Computed values

a Pourbaix diagram (r2SCAN, with tabulated energies of ions and oxides) gives orthorhombic PdTiF8 (space group Imm2) (pH: 7) an energy above the Pourbaix hull at pH = 7 and E = 1.23 V of 0.77 eV atom⁻¹, a fraction of non-O, non-H atoms dissolved or released as gas at pH 7 and 1.23 V of 80 % and a volume of O-bearing solid corrosion products normalized to the volume of material consumed (pH 7, 1.23 V) of 0.4.
Experimentally, Sr3Fe2O7 (P4/mmm) has a volume of 12.60 Å³/atom (diffraction). r2SCAN predicts that Ruddlesden-Popper Sr3Fe2O7 has a volume per atom of 12 Å³ per atom.
r2SCAN+U predicts that rhombohedral LaAc3Fe4O12 (space group R-3c) has an E_form of -2.8 eV atom⁻¹.
r2SCAN predicts that Sr3AgAu2Sb3 (space group P63/mmc) has a computed Eg of 0.0 eV.
r2SCAN+U gives monoclinic LiMnAlF7 (space group Cc) (remark: the magnetic order is undecided) a maximum local magnetic moment of 3.27 μB, a magnetization of 0.44 T and an energy of the lowest non-ferromagnetic order relative to the ferromagnetic state of 0.0 meV per magnetic atom.
r2SCAN predicts that trigonal LiSrScF6 (space group P321) has an ion-clamped dielectric constant (r²SCAN) of 2.13.
the free ion's multiplets predicts that cubic UB3C3 (space group Pm-3n) has a theoretical free-ion effective moment per f ion at 300 K of 3.8 μB.
PBE predicts that tetragonal CaSiB2O6 (space group I-42d) has a volume per atom of 11 Å³ per atom.
BEEF-vdW predicts that monoclinic Mg3SiS4Br2 (space group P21) (compare: mixture) has a BEEF-vdW formation energy of -1.256 eV atom⁻¹, a formation energy uncertainty from the BEEF-vdW ensemble of 0.155 eV atom⁻¹, an ensemble error estimate for the energy with respect to the mixture of competing phases of 11 meV/atom and a fraction of the ensemble in which it is lower in energy than the mixture of competing phases of 0.0 %.
HSE06 under pressure (with r2SCAN+rVV10's cells and pressures) gives chalcopyrite In0.5Al0.5As a volume deformation potential aV of the HSE06 gap of -7.14 eV and a derivative of the minimum direct HSE06 bandgap with respect to ln V of -7.14 eV.
r2SCAN predicts that trigonal BaEuZn2Si2 (space group P-3m1) has a volume per atom of 24 Å³ per atom.
rev-vdW-DF2 predicts that monoclinic TlSO3F (space group P21/m) has a volume per atom of 17 Å³ per atom.
r2SCAN predicts that Fe2NiP (space group I-4) has a maximum local magnetic moment of 2.71 μB, a magnetization of 1.26 T and an absolute spin polarisation at the Fermi level of 48 %.
r2SCAN+U gives LiVO2F2 (space group P2/c) an E_form of -2.7 eV atom⁻¹.
r2SCAN gives rhombohedral V2FeB7 (space group R-3m) a maximum local magnetic moment of 1.81 μB, a magnetization of 0.00 T, an absolute spin polarisation at the Fermi level of 0.0 % and an energy of the lowest non-ferromagnetic order relative to the ferromagnetic state of -20 meV per magnetic atom.
r2SCAN predicts that orthorhombic PbMoO(BO3) (space group Pmc21) has a maximum local magnetic moment of 1.13 μB and a magnetization of 0.00 T.
r2SCAN gives tetragonal LuZrCo4B4 (space group P4/mmm) a volume per atom of 11 Å³ per atom.
As measured, CoAl2O4 (Fd-3m) has a band gap of 3.9 eV (powder, nanostructure, diffuse reflectance). PBEsol+U+V (U and V by linear response) predicts that CoAl2O4 spinel (element: Co) has an energy gap at the PBEsol+U+V level of 4.47 eV.
Experiment gives Ca3Bi2 (phase not stated) a formation enthalpy of -126 kcal/mol, or -1.09 eV/atom (298 K). r2SCAN+rVV10 gives orthorhombic Ca3Bi2 (space group Cmc21) an E_form of -1.0 eV atom⁻¹.
r2SCAN, from the elastic constants gives TlSe-type TlInS2 (space group I4/mcm) a polycrystalline longitudinal sound velocity of 2.73 km s⁻¹, a polycrystalline transverse sound velocity of 1.46 km s⁻¹ and a ΘD (elastic) of 158 K.
Experimentally, Bi2O3 (tetragonal) has a band gap of 2.78 eV. HSE06 predicts that monoclinic Bi2O3 (space group Cm) has a computed Eg of 2.1 eV.
r2SCAN gives cubic Cs6AuBiF2 (space group Fm-3m) a G of 9 GPa and an elastic modulus (E) of 22 GPa.
r2SCAN gives monoclinic Tl2Hg3Te4 (space group C2/c) a mass per unit volume of 8.17 g/cm^3, an energy above the convex hull of competing phases of 7 meV/atom and a crystal binding energy relative to isolated atoms of 1.88 eV atom⁻¹.
r2SCAN gives tetragonal CaLuAlO4 (space group I4mm) a mass per unit volume of 6.64 g/cm^3 and a crystal binding energy relative to isolated atoms of 6.51 eV atom⁻¹.